Calculations on BaTiO<sub>3</sub> (Pm-3m) (at the lattice parameters of SrTiO<sub>3</sub>) with HSE06 yield a computed energy gap of 3.32 eV. In experiments on unstrained BaTiO3 (Pm-3m), the band gap is 3.41 eV (thermal gap from high-temperature equilibrium conductivity (above 600 C), conductivity minimum vs PO2).

Calculations on HfZr3O8 (Amm2) with PBE yield a computed energy gap of 4.12 eV.

Calculations on BN (P-6m2) with HSE06 yield a computed energy gap of 5.69 eV. In the lab, BN (P-6m2) shows an optical gap of 6.04 eV (deep-UV cryogenic micro-photoluminescence of the exciton).

With LDA, we obtain for CrTiCN (Cm) (+2.4% (001) biaxial strain, out-of-plane dimension fixed) a computed energy gap of 0.00 eV.

With rSCAN, we obtain for Ti<sub>2</sub>HfMoC<sub>4</sub> (C2/m) (+2.4% [010] uniaxial strain, lateral dimensions fixed) a computed energy gap of 0.00 eV.

With GFN1-xTB (tight binding), we obtain for orthorhombic Mo3ReS8 (Pmm2) (uniaxial [010] strain of +1%) (remark: doubtful: it relaxed to a cell whose proportions differ from the given one's by over 8%) a computed energy gap of 0.00 eV.

With LDA, we obtain for Mo<sub>3</sub>WSi<sub>8</sub> (Immm) a computed energy gap of 0.00 eV.

Calculations on B1 AgBr with GW (G0W0@PBE) yield a computed energy gap of 1.74 eV. When it is measured, the band gap is 2.71 eV (indirect).

With PBEsol, we obtain for HfFe6Ge6-type LuMn<sub>6</sub>Sn<sub>6</sub> (spin polarization neglected) a computed energy gap of 0.00 eV.

With WC, we obtain for spinel Zr<sub>3</sub>N<sub>4</sub> a computed energy gap of 0.50 eV. As measured, Zr3N4 (cubic (c-Zr3N4), I-43d) has a band gap of 1.6 eV.

Calculations on H<sub>12</sub>CuSnN<sub>2</sub>O<sub>6</sub> (P-1) with vdW-DF-C09 yield a computed energy gap of 0.58 eV.

With HSEsol, we obtain for KRbAu<sub>2</sub> (Fm-3m) a computed energy gap of 0.15 eV.

Calculations on Ta<sub>3</sub>CN<sub>2</sub> (Amm2) (uniaxial strain ε = +1.5% along [010]) with PBEsol yield a computed energy gap of 0.00 eV.

Calculations on In6Ga2Se5S3 (P3m1) with LDA yield a computed energy gap of 0.24 eV.

Calculations on Zr<sub>2</sub>Ti<sub>2</sub>Hf<sub>3</sub>Si<sub>5</sub> (C2) (at 1.5 gigapascals) with r2SCAN+rVV10 yield a computed energy gap of 0.00 eV.

Calculations on SrPbTi<sub>2</sub>O<sub>6</sub> (I-42m) with HSE06 yield a computed energy gap of 3.12 eV. When Pb0.5Sr0.5TiO3 (alloy) is measured, the optical gap is 3.55 eV (film).